When GaP (F-43m) is measured, the band gap is 2.26 eV (300 K). At the DFT-HSE06 level, GaP shows a calculated band gap of 2.4 eV.
At the DFT-r2SCAN level, the (010) facet of Ni2Cu3Al5 in Cm (slab thickness = 4.0 Å) shows a calculated band gap of 0.0 eV.
At the DFT (LDA) level, the (11-20) surface of TaNbC2 in P-6m2 (5.5 Å film) shows a calculated band gap of 0.0 eV.
At the DFT-PBEsol level, a 2D sheet of SnGeTe2 shows a calculated band gap of 0.7 eV.
Experiment gives V (Im-3m) a band gap of 0 eV (a metal, no gap). According to BLYP, V in Im-3m has a calculated band gap of 0.0 eV.
In the lab, bulk InGaZnO4 (R-3m) shows a band gap of 3.27 eV (powder, optical gap). According to DFT-PBEsol, the (11-20) facet of InGaZnO4 in R3m (slab thickness = 6.6 Å) has a calculated band gap of 1.6 eV.
According to rev-vdW-DF2, a sheet of MoSTe in R3m (4 layers) has a calculated band gap of 0.0 eV.
Experimentally, GeS (Pnma) has a band gap of 1.6 eV (nanostructure, 60 layers, absorption edge). According to LDA (VWN), a 2D sheet of alpha-GeS (thickness 1 layer) has a calculated band gap of 1.5 eV.
At the HSE06@PBE level, a sheet of Al4InGaTe3Se3 shows a calculated band gap of 2.5 eV.
At the HSE06@PBE level, 3R-MoS2 in R3m shows a calculated band gap of 1.3 eV.
According to DFT-PBEsol, Sc3In2N5 in Immm has a calculated band gap of 1.1 eV.
According to rev-vdW-DF2, the (110) facet of TiWGe2Si2 in F222 (slab thickness = 8.2 Å) has a calculated band gap of 0.0 eV.